Calculated properties

Au2SiSe3 [Cc] | PET-OMat-S (machine-learned potential) | volume: 26.7 Å³/atom
Cu2Sb [Fm-3m] | BEEF-vdW | volume: 19.3 Å³/atom; vs experiment: Cu2Sb (P4/nmm): volume = 16.28 Å³/atom (diffraction)
AlCu2W [P4/mmm] | r2SCAN | volume: 13.1 Å³/atom
GeH3Cl [Cmc2_1], at 3 GPa | PET-OMat-S+D3(BJ) (machine-learned potential) | volume: 13.0 Å³/atom
BF2 [P2_1/c], at 1 GPa | r2SCAN+D3(BJ) | volume: 12.0 Å³/atom; vs experiment: BF2 (P21/c) at ambient pressure: volume = 14.07 Å³/atom (diffraction)
Bi4Al2Ga3Sb [P1] | r2SCAN | volume: 31.5 Å³/atom
MoW2SiC4 [P3m1] | AM05 | volume: 11.9 Å³/atom
LaFe2Si2 [I4/mmm] | r2SCAN (remark: doubtful) | volume: 16.3 Å³/atom
AlBN2 [P-4m2], at 7.5 GPa | SevenNet-0+D3(BJ) (machine-learned potential) | volume: 7.8 Å³/atom
Hf2RhAu [P4/mmm] | PET-OMAD-S (machine-learned potential) (remark: doubtful: it relaxed to a cell whose proportions differ from the given one's by over 8%) | volume: 17.8 Å³/atom
B5P2As2Sb [R3m] | r2SCAN | volume: 13.7 Å³/atom
Ta2V2CN [P-3m1] | vdW-DF3-opt1 | volume: 12.1 Å³/atom
ZnMg3O4 [P4/nmm] | rigid-ion Morse (force field) | volume: 9.4 Å³/atom
AgCo2Sc [P4/mmm] | LDA | volume: 13.3 Å³/atom
SnHgAg2S4 [I-42m] | HSE06 | volume: 24.9 Å³/atom
CuCaTeF [P4/nmm] | LAK | volume: 19.5 Å³/atom
Ag5Pt [P-62m] | PBEsol | volume: 16.3 Å³/atom
Cu2Ag3Zr3 [P-62m] | HSE06 | volume: 18.4 Å³/atom
AlNiCoMn [F-43m] | PBEsol | volume: 11.5 Å³/atom
BeBaSbH [P3m1] | PET-OMat-S (machine-learned potential) | volume: 21.5 Å³/atom
AlCoMn2 [P4mm] | MACE-MPA-0 (machine-learned potential) | volume: 11.5 Å³/atom
In3MgBa [I4mm] | PBEsol | volume: 28.6 Å³/atom
Cd5S3Se2 [I-4m2] | HSE06 | volume: 26.8 Å³/atom
Ga5RuHf [P4/mmm] | PET-OMat-S (machine-learned potential) | volume: 17.2 Å³/atom